- 4H-SnS2, Pt_Sn, 1 of 8 replaced: rVV10 calculated largest energy gap near the Fermi level 0.840 eV, calculated energy gap between occupied and unoccupied states 0.840 eV [expt.: undoped SnS2 (4-layer polytype, P63mc): band gap = 2.22 eV (optical absorption)]
- rhombohedral AcZnPO [R-3m, #166], H_i[0], supercell of 32 atoms: HSE calculated largest energy gap near the Fermi level 1.211 eV, calculated energy gap between occupied and unoccupied states 0.000 eV
- In4Al3P3As4 [P1]: HSE calculated largest energy gap near the Fermi level 1.252 eV, calculated energy gap between occupied and unoccupied states 1.252 eV
- triclinic CsInBr3 [P-1, #2], Se_Br (site 1 of 3), 1 of 18 replaced: B1WC (remark: doubtful) calculated largest energy gap near the Fermi level 1.379 eV
- hexagonal ZnTe [P63mc, #186], Be_Zn, 1 of 18 replaced: GW (G0W0 from r²SCAN) calculated largest energy gap near the Fermi level 2.568 eV, calculated energy gap between occupied and unoccupied states 2.568 eV [expt.: ZnTe (P63mc): band gap = 2.3 eV (nanostructure, micro-photoluminescence of single nanowires at room temperature)]
- ZnAl2O4 spinel [Fd-3m]: RS-DDH calculated largest energy gap near the Fermi level 7.284 eV, calculated energy gap between occupied and unoccupied states 7.284 eV
- chalcopyrite AgAlSe2 [I-42d, #122], Bi_Ag, 1 of 8 replaced: revPBE0 (remark: doubtful) calculated largest energy gap near the Fermi level 1.661 eV [expt.: undoped AgAlSe2 (I-42d): band gap = 2.55 eV]
- WAlO4 [C2/m], Co substituting for Al, 12.5% Co: DFT-LDA (remark: doubtful: the cells may differ in a second way, such as a distortion that only some of them made, so their differences needn't come from the stated change) calculated largest energy gap near the Fermi level 0.731 eV, calculated energy gap between occupied and unoccupied states 0.731 eV
- monoclinic Hg4SiSe6 [Cc, #9]: HSEsol calculated largest energy gap near the Fermi level 0.655 eV, calculated energy gap between occupied and unoccupied states 0.655 eV
- trigonal ZrSn4S4Se6 [P3m1, #156]: r²SCAN+rVV10 calculated largest energy gap near the Fermi level 0.762 eV, calculated energy gap between occupied and unoccupied states 0.762 eV
- monoclinic ZrVSi2O7 [C2, #5]: EV93 calculated largest energy gap near the Fermi level 0.936 eV, calculated energy gap between occupied and unoccupied states 0.936 eV
- fergusonite LaNbO4 [C2/c, #15], Lu_La, 1 of 4 replaced: HSE (remark: doubtful: the cells may differ in a second way, such as a distortion that only some of them made, so their differences needn't come from the stated change) calculated largest energy gap near the Fermi level 5.609 eV, calculated energy gap between occupied and unoccupied states 5.609 eV [expt.: undoped LaNbO4 (monoclinic fergusonite, C2/c): band gap = 4.35 eV (powder, UV-vis diffuse reflectance)]
- orthorhombic CaFeGaO4 [Cmcm, #63], Li_i[0], supercell of 28 atoms: DSH (remark: doubtful) calculated largest energy gap near the Fermi level 2.968 eV
- monoclinic BaSiSe3 [C2/m, #12], Ga_Si, 1 of 8 replaced: HSE calculated largest energy gap near the Fermi level 2.939 eV, calculated energy gap between occupied and unoccupied states 0.000 eV
- monoclinic Pb3Sn3SeTe5 [P2/m, #10], v_Sn[0] (next to 1 Se and 5 Te), supercell of 24 atoms: r²SCAN+rVV10 calculated largest energy gap near the Fermi level 0.285 eV, calculated energy gap between occupied and unoccupied states 0.000 eV
- Ca3SiO [Pm-3m], Sn substituting for Si, 1 in 7: HSE calculated largest energy gap near the Fermi level 0.452 eV, calculated energy gap between occupied and unoccupied states 0.452 eV [expt.: undoped Ca3SiO (Pnma): band gap = 0.87 eV (powder, diffuse reflectance)]